formula; space group; case; method; remark; average volume per atom [Å3/atom]; expt.
BeO; P42/mnm; -; GGA-PBE; -; 7; volume 6.97 Å³/atom (diffraction)
h-BN; -; biaxially strained by -0.75% in the (0001) plane; LDA; -; 9; unstrained BN (P63/mmc): volume 9.04 Å³/atom (diffraction)
Fe3Co10Pt intermetallic; P3m1, no. 156; -; EAM (force field); -; 11; -
HfW2MoN4; P3m1; -; PET-MAD-S 1.6 (machine-learned potential); -; 10; -
In2TeSe; R3m, no. 160; -; PBE+D3; -; 33; -
rhombohedral TiBaO3; -; at 5 GPa; GGA-PBE; -; 13; TiBaO3 (R3m) at ambient pressure: volume 12.84 Å³/atom (diffraction)
Zn2As2O7; C2/m, no. 12; biaxially strained by -1% in the (010) plane; PET-OMat-S (machine-learned potential); -; 12; unstrained Zn2As2O7 (C2/c): volume 12.13 Å³/atom (240 K, diffraction)
HfZrW2O8; C222; -; SevenNet-l3i5 (machine-learned potential); doubtful: it relaxed to a cell whose proportions differ from the given one's by over 8%; 14; -
B1 FeO; -; biaxially strained by +1% in the (001) plane; PET-OMat-S (machine-learned potential); -; 11; unstrained FeO (Fm-3m): volume 10.12 Å³/atom (298 K, diffraction)
In3PAs2; P63mc, no. 186; -; GFN1-xTB (tight binding); -; 28; -
CSi7; R3m, no. 160; -; GGA-PBEsol; -; 18; -
PbHfO3; Pbam; -1% uniaxial strain along [010]; CHGNet 0.3.0 (machine-learned potential); -; 14; unstrained PbHfO3 (Pbam): volume 14.12 Å³/atom (diffraction)
high quartz (SiO2); -; -1.5% axial strain in the [0001] direction; PET-MAD-S 1.6 (machine-learned potential); -; 14; unstrained SiO2 (P6222): volume 13.23 Å³/atom (diffraction)
Mg2SiO4; Fd-3m, no. 227; -2.4% axial strain in the [110] direction; LDA; -; 9; unstrained Mg2SiO4 (Fd-3m): volume 9.36 Å³/atom (diffraction)
tantalum niobium oxide (TaNb3O8); Cmmm, no. 65; biaxially strained by +1% in the (001) plane; SevenNet-l3i5 (machine-learned potential); -; 12; -
HfWSe2Te2; P-6m2, no. 187; -2% axial strain in the [11-20] direction; PBE+D3(BJ); -; 23; -
theta-Al2O3; C2/m, no. 12; -; PET-OMAD-S (machine-learned potential); -; 9; volume 9.37 Å³/atom (diffraction)
Hg2ScSbO6; Fm-3m, no. 225; -; GGA-PBE; -; 13; -
Li4GeCO6; C2; at 16 GPa; PET-MAD-S 1.6 (machine-learned potential); -; 8; -
Fe2SnGe; P-6m2; -; GGA-PBEsol; -; 16; -
NaCl-type LaAs; -; +1% axial strain in the [111] direction; PET-OMAD-S (machine-learned potential); -; 29; unstrained LaAs (Fm-3m): volume 29.09 Å³/atom (diffraction)
NaKTaNbO6; R3; -; SevenNet-l3i5 (machine-learned potential); doubtful; 13; -
cobalt nickel silicide (CoNi3Si4); R3, no. 146; +1% axial strain in the [0001] direction; r²SCAN; -; 11; -
InGaAl2Sb4; Cm; -1% uniaxial strain along [001]; GGA-PBEsol; -; 30; -